Calculated properties

BaCuO2 [Cmcm], nitrogen on the oxygen site (6-fold site), 25% N
functional: PBEsol
electronic DOS in a window of about ±0.4 eV centered on the Fermi energy: 0.456 states/eV per atom

Al7P2As5 [R3m], S substituting for As (site 4 of 5), 1 in 15
functional: PBE
remark: doubtful
net spin magnetic moment per cell: 0.101 μ_B
max. atomic spin moment m_s: 0.004 μ_B

delafossite InCuO2 [R-3m]
functional: MACE-MPA-0+D3(BJ) (machine-learned potential)
cell volume per atom: 14.0 Å³/atom
observed: volume = 13.60 Å³/atom (diffraction)

(10-10) wurtzite AlN surface, 5.4 Å film
functional: MACE-MPA-0 (machine-learned potential)
surface energy: 1.91 J/m^2

diamond cubic Si [Fd-3m], neutral vacancy, 32-atom cell, from the pure elements
functional: LDA
remark: doubtful: it includes the strain energy of another functional's geometry
E_f: 3.94 eV
observed: Si (Fd-3m): vacancy formation energy = 3.6 eV (error 0.5 eV)

HfZrS4 [C2/m], two-dimensional structure, 1 layer
functional: PBE+D3(BJ)
cleaving energy: 0.40 J/m^2

NaNbO3 [R3c]
functional: PBE0@PBE
calculated lowest direct bandgap: 5.266 eV
observed: NaNbO3 (Pbcm): smallest direct gap = 4.45 eV (295 K, spectroscopic ellipsometry)

La2BC3 [Amm2]
functional: r²SCAN+SOC
remark: doubtful: it includes the strain energy of another functional's geometry
alloy formation enthalpy from the I4/mmm parent compounds LaC2 and LaB2: -50.73 meV atom⁻¹